Calculated properties

Ca2AsBr (C2/c) by r2SCAN+rVV10 => mean electron mass 0.45 m_e
Hf3RhCu2 (Cmmm) by r2SCAN meta-GGA => elastic constant (C11) 213 GPa, elastic constant (C12) 107 GPa, elastic constant (C13) 137 GPa, elastic constant (C22) 224 GPa, elastic constant (C23) 131 GPa, elastic constant (C33) 207 GPa
Ba5Ag3 (I4/mcm) by r2SCAN meta-GGA => electrons outside the atoms per formula unit 0.02
Au2ZnGa8 (C2/m) by r2SCAN meta-GGA => states at the Fermi level per eV per atom of its element (Au 5d) 0.076, states at the Fermi level per eV per atom of its element (Zn 3d) 0.011, states at the Fermi level per eV per atom of its element (Ga 4s) 0.072, states at the Fermi level per eV per atom of its element (Ga 4p) 0.28
Sc3Ga2Al4 (C2/m) by r2SCAN meta-GGA => states at the Fermi level per eV per atom of its element (Sc 3d) 0.66, states at the Fermi level per eV per atom of its element (Ga 4s) 0.034, states at the Fermi level per eV per atom of its element (Ga 4p) 0.20, states at the Fermi level per eV per atom of its element (Al 3p) 0.17
CmNiPb (Pnma) by r2SCAN meta-GGA => formation energy with spin-orbit coupling -0.385 eV/atom, states at Fermi level with spin-orbit coupling 0.61 per eV per atom
Ca2N (P-3m1) by r2SCAN+rVV10 => shear modulus 14.1 GPa, Young's modulus 37.6 GPa, Poisson ratio 0.33, density 2.19 g/cm³, hydrostatic bulk modulus 35.0 GPa, universal anisotropy index 27; vs experiment: Ca2N (R-3m): bulk modulus = 45 GPa (synchrotron powder XRD in a diamond-anvil cell at room temperature)
TaNi4Ga3 (R-3m) by r2SCAN meta-GGA => unscreened plasma energy of free electrons 4.13 eV, lowest plasmon 16.31 eV, sunlight absorbed by an opaque piece 46 %, daylight through a 10 nm film 25 %, width of hyperbolic range 0.00 eV, mean interband ε2 from 800 to 2500 nm 27
La3Ag3Sb4 (I-43d) by r2SCAN+rVV10 => energy above hull 44 meV/atom, cohesive energy 4.25 eV/atom, density 7.74 g/cm³, formation energy with spin-orbit coupling -0.909 eV/atom
HfZrNb4 (F-43m) by r2SCAN meta-GGA => interband ε2 (0.5 eV) 87, interband ε2 (0.75 eV) 44, interband ε2 (1 eV) 36, interband ε2 (1.25 eV) 32, interband ε2 (1.5 eV) 28, interband ε2 (2 eV) 35
HfAuGa (P-6m2) by r2SCAN meta-GGA => mean Bader charge (Hf) 1.70 e, mean Bader charge (Au) -1.52 e, mean Bader charge (Ga) -0.17 e
Co2VGe (Fm-3m) by r2SCAN meta-GGA => site moments (Co) 1.20 μB, site moments (V) 0.70 μB